{"compound": "cubic Ac₃Bi₂Ga₃O₁₂", "space_group": "No. 230", "method": "r²SCAN", "mass density [g/cm³]": 8.11, "energy relative to the most stable decomposition products [meV atom⁻¹]": 45, "cohesive energy Ec [eV/atom]": 5.39}
{"compound": "rhombohedral InNbO₃", "space_group": "No. 148", "method": "HSE", "computed Eg [eV]": 1.54}
{"compound": "Sr4HfTi2O10", "space_group": "Cmcm", "method": "HSE", "total magnetic moment per atom [μB/atom]": 0.00}
{"compound": "L-SbOF", "space_group": "Pnma", "method": "r2SCAN+rVV10", "STH binding energy [eV]": 0.22, "ε_STH − ε_VBM [eV]": 1.36}
{"compound": "rhombohedral Zn₁₅Hf₁₆OsO₄₈", "space_group": "No. 146", "method": "r²SCAN", "computed band gap including spin-orbit coupling [eV]": 1.94}
{"compound": "tetragonal Ni₄Cu₁₄Be₁₆TlBi", "space_group": "No. 99", "method": "GGA-PBEsol", "K0 [GPa]": 110}
{"compound": "rhombohedral CoMn₂Ti₃(PO₄)₆", "space_group": "No. 146", "system": "neutral oxygen-site vacancy", "method": "r2SCAN+U", "ΔM_tot per vacancy [Bohr magnetons]": 0.00}
{"compound": "rhombohedral Pb₂Sb₃O₉F", "space_group": "No. 148", "method": "HSE06+D3", "computed Eg [eV]": 3.81}
{"compound": "Ca2PbO4", "space_group": "Pbam", "method": "r²SCAN", "computed Eg [eV]": 1.95, "observed": "band gap = 2.94 eV (orthorhombic, powder)"}
{"compound": "monoclinic TlCu₉MgMnSb₄S₁₃", "space_group": "No. 5", "method": "HSE", "total magnetic moment per atom [μB/atom]": 0.17}
{"compound": "tetragonal KLa₂AuO₅", "space_group": "No. 127", "method": "HSE", "computed smallest direct gap [eV]": 3.81, "computed band gap including spin-orbit coupling [eV]": 3.71}
{"compound": "TiSi2O6", "space_group": "P-1", "method": "r²SCAN", "K0 [GPa]": 56}